Crystal, Space group, System, experiment, Functional, Remark, Result
Th2BI2, "R-3m, rhombohedral", -, -, rev-vdW-DF2, -, average volume per atom 30.7 A^3/atom
α-CuGaO2, -, -, volume 11.32 Å³/atom (diffraction), r2SCAN meta-GGA, -, average volume per atom 10.9 A^3/atom
Cu2C6N5H4Br, "Cc, monoclinic", -, -, DD-r²SCANH with spin-orbit coupling, -, computed band-gap energy 3.10 eV
In5Bi2Te, "Cm, monoclinic", -, -, "r²SCAN, with independent particles", -, 248 nm k value of the film 2.39; real part of the film's complex refractive index at 248 nm 0.83
Mg5Ga6, "Cmmm, orthorhombic", (041) facet, -, r2SCAN meta-GGA, -, E_vac − E_F 3.80 eV
LiCrGeO4, Imma, temperature: 300, -, "Boltzmann equation in PET-OMat, on a structure that the potential relaxed and DFT didn't", without scattering by spins, "mean LTC at room temperature (phonon Boltzmann equation, machine-learned force field) 19.77 W m⁻¹ K⁻¹; maximum directional lattice thermal conductivity κ_lat at room temperature (BTE with MLIP force constants) 21.36 W m⁻¹ K⁻¹; Boltzmann-transport lattice thermal conductivity κ_l along the poorest-conducting direction at room temperature from a machine-learned force field 17.72 W m⁻¹ K⁻¹; κ_L anisotropy (max/min) at room temperature from the phonon BTE with an ML potential 1.21; direction-averaged LTC in the isotopically pure limit at room temperature (MLP-based phonon BTE) 20.31 W m⁻¹ K⁻¹; MLIP lattice thermal conductivity in the a direction at room temperature from the phonon BTE 21.36 W m⁻¹ K⁻¹"
Ta5W2, "R-3m, rhombohedral", (0001) facet, -, r2SCAN meta-GGA, -, surface energy per unit area 3.09 J/m2
AgAuO2, "P2_1/c, monoclinic", -, -, an optimally tuned hybrid (PBE-based), -, tuned SR EXX fraction 38.0 %; spread of the Wannier function used for tuning 0.86 Å²
quadruple perovskite SrCu3Sn4O12, -, -, -, r²SCAN+U with independent particles and r²SCAN+U's gap, -, polarization-dependent absorption edge shift 0.00 eV; high-frequency dielectric constant ε_∞ in the independent-particle approximation 4.58; absorption coefficient at 589 nm 0.00 per μm; maximum theoretical power conversion efficiency (PCE) of a solar absorber layer 30 nm thick 1.82 %
MnCu4In, "P6_3mc, hexagonal", -, -, "r²SCAN+DMFT at 600 K with a fixed double counting, paramagnetic, with an assumed rate for phonons", -, dc resistivity ρ at T = 600 K (DMFT) 110 μΩ cm; paramagnetic DMFT Seebeck coefficient at 600 K 35 μV K⁻¹
YPd2Ga, Pnma, -, -, r2SCAN meta-GGA, -, magnetization M 0.00 Bohr magnetons per atom
Tm3Al5O12 garnet, -, -, -, HSE06+D3, -, static relative permittivity 10.7
CoBe, "Pm-3m, cubic", -, -, time-dependent r²SCAN, -, main EELS peak energy (TDDFT) 25.4 eV
Zr4C3O, "C2/m, monoclinic", -, -, r2SCAN meta-GGA, -, density 6.73 g/cm3; signed distance to the hull of all other phases (positive above) 6 meV per atom; cohesive energy per atom 7.58 eV atom⁻¹; D(E_F) 0.25 per eV per atom
YTi2N3, P-3m1, -, -, r2SCAN meta-GGA, -, ρ_ph(300 K) along the most conductive axis 32.75 μΩ cm
Co2Ga2Ge, "P-3m1, trigonal", -, -, r2SCAN meta-GGA, -, bulk modulus B_0 164 GPa